DFT results

When TaNbPt2Au8 (space group C2/m) (on the lattice of TaNbPt2Pd8) is calculated with hybrid DFT (HSE06), the density of electronic states g(E) within roughly 0.4 eV on either side of the Fermi level is 0.460 states/eV per atom.
When GeIr₃Mn₃Mo₃Si₂ (space group Imm2) is calculated with AM05 (remark: doubtful), the density of electronic states g(E) within roughly 0.4 eV on either side of the Fermi level is 0.417 states/eV per atom, the DOS spin polarization near E_F is 28.67 % and the largest local magnetic moment (spin contribution) is 2.635 μ_B.
We ran HSE12 on Ge₃PbSiSn₇ (space group P3m1) and found that its density of electronic states g(E) within roughly 0.4 eV on either side of the Fermi level is 0.035 states/eV per atom.
We ran r²SCAN+D3(BJ)-ATM on Hf₃O₈W (space group Immm) and found that its density of electronic states g(E) within roughly 0.4 eV on either side of the Fermi level is 0.506 states/eV per atom.
When AgBiIn₂NiSb (space group C2) is calculated with BEEF-vdW, the density of electronic states g(E) within roughly 0.4 eV on either side of the Fermi level is 0.515 states/eV per atom and the mixing enthalpy with respect to F222 AgIn₂NiBi₂ and F222 AgIn₂NiSb₂ is -1.792 meV/atom.
We ran DFT (PBEsol) on GeSnZr₄ (space group Imma) and found that its density of electronic states g(E) within roughly 0.4 eV on either side of the Fermi level is 0.751 states/eV per atom, its highest Γ-point phonon frequency of the simulation cell is 245.1 cm⁻¹ and its mixing enthalpy with respect to P4/nmm Zr₂Ge and P4/nmm Zr₂Sn is 26.57 meV/atom.
When IrO3 (space group R-3c) is calculated with LDA (VWN), the density of electronic states g(E) within roughly 0.4 eV on either side of the Fermi level is 0.558 states/eV per atom.
We ran N12 on rhombohedral FeLaO₃ and found that its density of electronic states g(E) within roughly 0.4 eV on either side of the Fermi level is 0.640 states/eV per atom, its DOS spin polarization near E_F is -64.36 % and its largest local magnetic moment (spin contribution) is 2.118 μ_B. In experiments on FeLaO3 (Pnma), the ordered moment is 4 μB (for Fe, 290 K, neutron powder diffraction).